Q: What does PET-OMat-S (machine-learned potential) give for WMg₂B₆ (P6/mmm, #191)?
A: The average volume per atom is 9 A^3/atom.

Task: estimate the DFT-LDA result for CrPb₂N₂ (I4/mmm, #139).
Answer: magnetic moment per atom 0.0 μB/atom

Q: What does DFT (PBEsol) give for GaRePt₂ (Fm3̄m, #225)?
A: The average volume per atom is 15 A^3/atom.

Q: What does r2SCAN meta-GGA give for Al₂AsSb (P3m1, #156) (-2% biaxial strain in the (0001) plane)?
A: The ΔE vs. the undeformed cell is 9.790 meV per atom and the mean in-plane stress σ∥ (positive = tensile) is -3.095 GPa.

Task: estimate the PBE+D4 result for Zn₂Cd₂S₃Se (P3m1, #156) (+1.5% uniaxial strain along [0001], other dimensions held).
Answer: ΔE vs. the undeformed cell 1.744 meV per atom and stress along the uniaxial loading direction (positive for tension) 1.681 GPa

Q: What does DFT (PBEsol) give for wurtzite magnesium telluride (started as wurtzite)?
A: The lowest zone-center optical phonon frequency (negative if imaginary) is 36.35 cm-1 and the mean electronic dielectric constant ε∞ is 5.574.

Task: estimate the DFT (PBE) result for RuFe (Pm3̄m, #221).
Answer: magnetic moment per atom 1.4 μB/atom

Q: What does DFT (PBE) give for InCdGaO₄ (R3m, #160)?
A: The average volume per atom is 13 A^3/atom.

Task: estimate the PBE+D3(BJ) result for Mo₂S₃Te (Imm2, #44) (+1.5% biaxial strain in the (010) plane).
Answer: average volume per atom 20 A^3/atom

Q: What does DFT (PBEsol) give for MnP-type nickel monosilicide (Pnma, #62) (+1% biaxial strain in the (001) plane)?
A: The density of states within about 0.2 eV of the Fermi energy is 0.256 states/eV per atom, the ΔE vs. the undeformed cell is 2.188 meV per atom and the mean in-plane stress σ∥ (positive = tensile) is 2.939 GPa.

Q: What does PBE+U give for Ga₄Cu₄Gd₂Ho (C2/m, #12)?
A: The cell length a is 15.53 angstrom, the b-axis length is 4.320 angstrom, the c-axis lattice parameter is 6.634 angstrom and the β (conventional cell) is 113.1 °.

Task: estimate the DFT (PBEsol) result for HfZrN2 (P-3m1).
Answer: formation enthalpy -2.0 eV/atom

Task: estimate the r2SCAN meta-GGA result for Ge (Ia-3) (+3% biaxial strain in the (110) plane, other dimensions held).
Answer: average nearest-neighbour interatomic distance 2.452 angstrom, shortest center-to-vertex distance in the Ge coordination polyhedron 2.451 angstrom and first-shell Ge bond distance (max.) 2.578 angstrom

Q: What does mBJ give for Mg2Zn3O5 (R3m) (-3% uniaxial strain along [0001], other dimensions held)?
A: The directional harmonic mean hole mass ⟨1/mh*⟩⁻¹ is 1.408 m₀.

Q: What does DFT (PBEsol) give for KBO2 (Fd-3m)?
A: The average volume per atom is 10 A^3/atom.
In experiments on KBO2 (R-3c), the volume is 14.37 Å³/atom (diffraction).

Q: What does PET-OMat-S (machine-learned potential) give for YAg2P2 (I4/mmm)?
A: The average volume per atom is 19 A^3/atom.